## LiSnSe$_{2}$ (P$\bar{3}$m1, trigonal)
r2SCAN+rVV10 results
ρ: 5.32 g cm⁻³
energy relative to competing phases: 69 meV/atom
E$_{coh}$ per atom: 3.38 eV/atom
N(E$_{F}$): 0.39 per eV per atom

## LiIr (P$\bar{6}$m2, hexagonal)
PBE results
V/N: 13.5 Å³ per atom
expt.: volume 13.36 Å³/atom (diffraction)

## HgSi$_{2}$F$_{6}$ (P2$_{1}$/c, monoclinic)
r2SCAN+D4 results
non-dispersion-corrected lattice energy: 59.9 kJ/mol

## AgAuBr$_{2}$ (C2/m, monoclinic)
r2SCAN results
magnetization M: 0.00 μ_B/atom

## TlSbP$_{2}$Se$_{6}$ (P$\bar{3}$1c, trigonal)
HSE06 results
calculated direct band gap: 1.59 eV
expt.: TlSbP2Se6 (P21): band gap 1.68 eV (powder, diffuse reflectance)

## Na2Fe3F8 (R-3m)
r2SCAN+U results
calculated E$_{g}$: 2.46 eV

## Ca4Fe2O7 (C2/m)
r2SCAN+U results
calculated E$_{g}$: 2.39 eV

## C$_{3}$N$_{3}$Cl$_{3}$ (C2/c, monoclinic)
HSE06 results
calculated E$_{g}$: 5.27 eV

## MnFeCoAs (F$\bar{4}$3m, cubic)
PBE results
largest local moment: 2.86 Bohr magnetons
volume magnetization μ$_{0M}$: 1.24 T
magnitude of the spin polarisation P at the Fermi energy: 100 %
ferromagnetic stabilization energy relative to the lowest competing magnetic order: 111 meV per magnetic atom

## Co$_{9}$H (I4/mmm, tetragonal), transition: Curie
PBE force theorem, mean field results
T$_{C}$ (MFA, magnetic force theorem): 1515 K

## trigonal KTi3Cl6 (No. 162)
r2SCANh results
formation energy from the elements: -1.83 eV/atom

## Ta$_{3}$C$_{2}$ (R$\bar{3}$m, rhombohedral)
PBE results
magnetization M: 0.00 μ_B/atom

## Zr$_{3}$Ge$_{2}$ (P4/mbm, tetragonal)
PBE results
ρ: 7.11 g cm⁻³
energy relative to competing phases: -5 meV/atom
E$_{coh}$ per atom: 6.04 eV/atom
N(E$_{F}$): 0.83 per eV per atom

## KReCl$_{4}$ (P4/mmm, tetragonal)
r2SCAN results
calculated E$_{g}$: 1.66 eV

## KInI2 (P4/mmm)
r2SCAN with spin-orbit coupling results
r²SCAN spin-splitting energy ΔE at the VBM: 0.000 meV
Rashba parameter at the VBM (r2SCAN): 0.00 eV Å
CBM spin splitting (r2SCAN): 0.000 meV
Rashba parameter at the conduction band minimum (r2SCAN): 0.00 eV Å
valley splitting Δ$_{v}$ of the valence band edge at the r²SCAN level: 0.000 meV

## BaSeF6 (R-3m)
r2SCAN+rVV10 results
magnetization M: 0.00 μ_B/atom

## RbTlTe (Pnma, orthorhombic)
r2SCAN+rVV10 results
ρ: 5.90 g cm⁻³
E$_{coh}$ per atom: 2.69 eV/atom

## NaBiTi2O6 (R3)
r2SCAN results
bulk modulus K: 120 GPa

## Rb$_{2}$LiAlF$_{6}$ (Fm$\bar{3}$m, cubic)
r2SCAN results
formation energy from the elements: -3.46 eV/atom

## RbOH (P2$_{1}$/m, monoclinic)
r2SCAN+rVV10 results
calculated direct band gap: 4.01 eV

## BaTiFeH$_{6}$ (P$\bar{6}$m2, hexagonal)
r2SCAN results
V/N: 11.5 Å³ per atom

## SrSiO3 (Cm)
DD-r2SCANH with spin-orbit coupling results
calculated E$_{g}$: 8.49 eV

## LaUSi$_{2}$Te$_{6}$ (P2/c, monoclinic)
PBE results
magnetization M: 0.00 μ_B/atom

## Ca$_{2}$(OH)$_{4}$·3H$_{2}$O (C2, monoclinic)
r2SCAN+D3 results
magnetization M: 0.00 μ_B/atom

## ThZr$_{2}$O$_{6}$ (C2/c, monoclinic)
r2SCAN results
ρ: 7.11 g cm⁻³
energy relative to competing phases: 48 meV/atom
E$_{coh}$ per atom: 7.66 eV/atom

## Ra$_{4}$AcSbPo$_{4}$ (I4/m, tetragonal)
r2SCAN+rVV10 results
V/N: 47.2 Å³ per atom

## CdInAlTe4 (I-4)
r2SCAN results
ρ: 5.26 g cm⁻³
energy relative to competing phases: -2 meV/atom
E$_{coh}$ per atom: 2.86 eV/atom

## EuNiGa$_{4}$ (Cmcm, orthorhombic)
r2SCAN results
V/N: 17.5 Å³ per atom

## CaZnOS (P63mc)
HSE06 results
calculated E$_{g}$: 4.04 eV
expt.: band gap 4.27 eV (powder, diffuse reflectance)

## Ca2Pt9B4 (P-3m1)
r2SCAN results
magnetization M: 0.00 μ_B/atom

## CaBe$_{2}$N$_{2}$ (P$\bar{3}$m1, trigonal)
HSE06 results
calculated direct band gap: 4.23 eV

## GdTe (P$\bar{6}$m2, hexagonal)
r2SCAN results
V/N: 30.5 Å³ per atom